DFT results

crystal	space group	system	functional	remark	result	experimental value
Ti₂SiGe	P6̄m2	-2.4% biaxial strain in the (0001) plane	optB88-vdW	-	avg. Fermi velocity vF 2.951 10⁵ m/s; direction-averaged in-plane stress σip (positive for tension) -2.528 GPa	-
VTaCN	R3m	-	GGA-PBE	-	V/N 10.1 Å3/atom	-
In2GaAlO6	R3	-	GGA-PBEsol	-	Voigt–Reuss–Hill shear modulus 82.70 GPa; Hill-averaged Young's modulus 217.4 GPa; elastic modulus C11 340.1 GPa; elastic modulus C12 167.6 GPa; elastic modulus C13 121.2 GPa	-
ZrGeSi₂O₈	C2	-	GGA-PBE	-	CBM effective mass 0.69 m0	-
ζ-Fe2N-type ditungsten carbide	-	-0.8% uniaxial strain along [001]	GGA-PBEsol	-	length of lattice vector a 4.727 Å; b 6.053 Å; unit-cell parameter c 5.142 Å; D_calc 17.14 g/cm³; average nearest-neighbor distance ⟨dNN⟩ 2.089 Å; minimum distance from C to its nearest neighbors 2.089 Å	W2C (Pbcn): a = 4.719, b = 6.017, c = 5.181 Å (single crystal, single-crystal X-ray diffraction, on the paper's own axes); unstrained W2C (hexagonal): density 17.34 g/cm³ (theoretical)
aluminum tantalate	C2/m	-	GGA-PBEsol	-	length of lattice vector a 12.17 Å; b 3.785 Å; unit-cell parameter c 6.458 Å; D_calc 6.376 g/cm³; average nearest-neighbor distance ⟨dNN⟩ 1.868 Å; lattice angle β of the conventional cell 107.7 °	a = 12.135, b = 3.776, c = 6.449 Å (database entry for the structure in Z. Anorg. Allg. Chem. 596, on the paper's own axes); AlTaO4 (alumotantite, Pbcn): density 7.47 g/cm³
AgCu2Al3	P2/m	+1.5% shear strain between [100] and [010]	EAM (force field)	doubtful: it relaxed to a cell whose proportions differ from the given one's by over 8%	strain energy 0.475 meV per atom; σ_shear 0.656 GPa	-
Ga5AlN6	P3m1	-	GGA-PBEsol	-	enthalpy of formation -0.73 eV atom⁻¹	-
niobium oxyphosphate	Cc	-	optB88-vdW	doubtful: the cell's symmetry or starting geometry may have kept it from a lower structure	computed minimum vertical band gap 2.765 eV	-
AlZr₄N₃	P6₃/mmc	at 10 GPa	GGA-PBEsol	-	ΔV/V0 -4.599 %	-
MoVHfC₂	R3m	-	PET-OMAD-S (machine-learned potential)	-	V/N 11.8 Å3/atom	-
1T-hafnium diselenide	P3̄m1	-	PBE+D3(BJ)	-	V/N 24.2 Å3/atom	-